DFT results

DFT-PBE gives Pd (without spin polarization) a formation enthalpy of 0.0 eV per atom.
DFT-PBEsol predicts that Ga2MgLa2 (P4/mbm) has a formation enthalpy of -0.5 eV per atom.
DFT (r2SCAN) predicts that Ga3NiBa (I4mm) has a formation enthalpy of -0.4 eV per atom.
r2SCAN+rVV10 predicts that α-PbCsI3 has a formation enthalpy of -1.1 eV per atom. As measured, PbCsI3 (Pnma) has a formation enthalpy of -538.9 kJ/mol (solution calorimetry in DMSO).
DFT (r2SCAN) gives Cu4Pt4Th3 (Immm) a formation enthalpy of -0.8 eV per atom.
r2SCAN+rVV10 predicts that Bi2Cs3Cl9 (P-3m1) has a formation enthalpy of -1.8 eV per atom.
DFT (r2SCAN) predicts that AlOs2Y2 (C2/c) has a formation enthalpy of -0.4 eV per atom.
DFT (r2SCAN) gives Ba2Ge (Pnma) a formation enthalpy of -0.6 eV per atom.